## Ti3S2Se4 [P-3m1]
DFT-LDA results
V/N: 19.3 Å³/atom

## SnSi3 [P-3m1], under an applied pressure of 4.5 GPa
mBJ results
calculated direct band gap: 0.674 eV

## Ta10MoW [C2/m], -1.5% (001) biaxial strain
GGA-PBEsol results
calculated energy gap: 0.00 eV

## strontium nitride fluoride [R-3m], cell parameters taken from Ba2NF
BLYP results
calculated energy gap: 0.90 eV

## Cd3Hg5S6Se2 [P3m1]
sX-LDA results
calculated direct band gap: 0.195 eV

## titanium orthosilicate [Cmmm]
BLYP results
remark: without LO-TO splitting
highest optical phonon frequency at Γ: 812 cm^-1

## CsVAs2 [Fd-3m]
DFT-LDA results
density of electronic states g(E) within roughly 0.2 eV on either side of the Fermi level: 0.558 states/eV per atom

## Ag2SiS3 [Cc]
r2SCAN meta-GGA results
frequency of the lowest Γ-point optical mode (negative values denote imaginary frequencies): 21.99 cm^-1
mean electronic dielectric constant ε∞: 6.229
orientationally averaged refractive index in the long-wavelength limit: 2.496

## Ba2SrLu4O9 [R3]
r2SCAN meta-GGA results
E_f: -3.51 eV atom⁻¹

## CaAg2SiSeS3 [P1]
GGA-PBEsol results
remark: doubtful
mean electronic dielectric constant ε∞: 7.609
orientationally averaged refractive index in the long-wavelength limit: 2.759

## triclinic CaGe2O5, +2% (100) biaxial strain
GGA-PBEsol results
V/N: 11.7 Å³/atom
experimental value: unstrained CaGe2O5 (P-1): volume 11.35 Å³/atom (diffraction)

## TiNbCo2NiAl [C2/m]
SG4 results
density of electronic states g(E) within roughly 0.4 eV on either side of the Fermi level: 0.942 states/eV per atom

## MgAs2P2 [P21/c]
TPSS results
calculated energy gap: 0.20 eV

## Ta2W3C5 [Amm2]
r²SCAN+D3(BJ) results
E_f: -0.25 eV atom⁻¹

## Ba2MnTeO6 [Fm-3m], +1.5% biaxial strain in the (001) plane
PBE0 results
remark: not the ground state
largest local magnetic moment (spin contribution): 4.403 Bohr magnetons
total energy per atom referenced to zero strain: 3.538 meV per atom
average in-plane stress (σxx + σyy)/2 (tensile > 0): 2.627 GPa
experimental value: unstrained Ba2MnTeO6 (Fm-3m): ordered moment 4.34 μB (for Mn, 2.1 K, neutron powder diffraction)

## NbCoSi [F-43m]
HSE06 hybrid DFT results
calculated direct band gap: 1.908 eV
hole effective mass (harmonic mean over directions): 0.547 m₀
shear modulus (VRH average): 123.7 GPa
Hill-averaged Young's modulus: 311.8 GPa
C11: 385.2 GPa
C12: 132.9 GPa

## CaInN [P4/nmm], cell parameters taken from SrInN
TM results
density of electronic states g(E) within roughly 0.2 eV on either side of the Fermi level: 0.149 states/eV per atom

## SnSi4Ge2C [Cm], -4.5% (001) biaxial strain
PET-OMat-S (machine-learned potential) results
V/N: 18.6 Å³/atom

## MgLaNS [R3m]
GGA-PBEsol results
frequency of the lowest Γ-point optical mode (negative values denote imaginary frequencies): 115.4 cm^-1
mean electronic dielectric constant ε∞: 7.350
orientationally averaged refractive index in the long-wavelength limit: 2.711
Δn (ne − no): -0.164

## L12 MnNi3 [Pm-3m], +2% strain applied along the [110] axis
HSE12s results
remark: doubtful: the cell isn't fully relaxed
V/N: 13.1 Å³/atom
experimental value: unstrained MnNi3 (Pm-3m): volume 11.60 Å³/atom (diffraction)

## alpha-tin monosulfide, +1.5% (001) biaxial strain
DFT-LDA results
calculated energy gap: 0.61 eV
experimental value: unstrained SnS (herzenbergite, Pnma): band gap 1.1 eV (indirect)

## FrRbAg2Te2 [P-3m1], under an applied pressure of 3 GPa
HSE06 hybrid DFT results
calculated direct band gap: 1.455 eV

## PtCu2Ga [P4/mmm]
MACE-MPA-0 (machine-learned potential) results
V/N: 13.5 Å³/atom

## gallium niobate [I-4]
MACE-MPA-0+D3(BJ) (machine-learned potential) results
C44: 1.19 GPa
ν (Hill average): 0.291
vL (polycrystal): 2.568 km/s
isotropic aggregate VS: 1.394 km/s
θD from the mean sound velocity: 163.9 K

## Cd2Zn4S5Se [R3m]
r²SCAN+D3(BJ) results
calculated energy gap: 1.83 eV

## Pb5C4Ge [I-4m2]
GGA-PBEsol results
frequency of the lowest Γ-point optical mode (negative values denote imaginary frequencies): 27.61 cm^-1

## Sc3ZrAs2 [P-4m2]
GGA-PBEsol results
remark: without LO-TO splitting
highest optical phonon frequency at Γ: 300 cm^-1

## Sr6PbO8 [Fm-3m]
r2SCAN meta-GGA results
E_f: -2.63 eV atom⁻¹

## La2Ag3AuSi4 [C222], at 3 GPa
GGA-PBEsol results
density of electronic states g(E) within roughly 0.2 eV on either side of the Fermi level: 0.244 states/eV per atom

## Hf3TaPd2 [P4mm]
PET-OMat-S (machine-learned potential) results
V/N: 19.1 Å³/atom

## A15 V3Si [Pm-3n], +1.6% uniaxial strain along [111], other dimensions held
GGA-PBEsol results
frequency of the lowest Γ-point optical mode (negative values denote imaginary frequencies): 120.4 cm^-1

## Ba2HgSOBr2 [Cm]
HSE06 hybrid DFT results
V/N: 31.7 Å³/atom